Simulation summary

ordered Sn1.5Si1.5N4 (Imm2) by DD-PBE0 → computed energy gap 2.93 eV
Rb2ZrCl4Br2(010) (C2/m), film thickness 7.2 Å by HSEsol → computed energy gap 4.58 eV; vs observed: bulk Rb2ZrCl4Br2 (alloy, Fm-3m): optical gap = 3.78 eV (optical band gap)